Calculated properties

NpPdSn [#189] | GGA-PBE | E_form: -0.34 eV/atom
HfNi9Ti2 [#123] | r2SCAN meta-GGA | D_calc: 9.41 g/cm3 | energy relative to competing phases: 27 meV/atom | E_coh: 5.25 eV/atom | electronic DOS g(EF): 0.16 per eV per atom
BNaO2 [#122] | GGA-PBE | E_form: -2.15 eV/atom; vs experiment: BNaO2 (R-3c): formation enthalpy = -977 kJ/mol (298 K)
Ac3BiTe6 [#167] | r²SCAN+D4 | E_form: -1.42 eV/atom
O6SrTa2 [#12] | GGA-PBE | cell volume per atom: 15.1 Å³ per atom; vs experiment: O6SrTa2 (Pnma): volume = 13.12 Å³/atom (diffraction)
CuZn2AlSe4 [I-4] | HSE06 hybrid DFT | computed energy gap: 2.25 eV
Cl3KNi [#194] | r²SCAN+U+rVV10 | E_form: -1.53 eV/atom
cubic H3La | r²SCAN+rVV10 | cell volume per atom: 10.7 Å³ per atom
BaCo(CO3)2 [R-3] | r2SCAN meta-GGA | D_calc: 4.26 g/cm3 | E_coh: 5.79 eV/atom
Li2Pb6Pr [#139] | r2SCAN meta-GGA | D_calc: 9.35 g/cm3 | energy relative to competing phases: 114 meV/atom | electronic DOS g(EF): 0.55 per eV per atom
AsIrTe [#198] | r²SCAN+rVV10 | E_form: -0.51 eV/atom
AuBi2Cs5 [#140] | r²SCAN+rVV10 | bulk elastic modulus: 11 GPa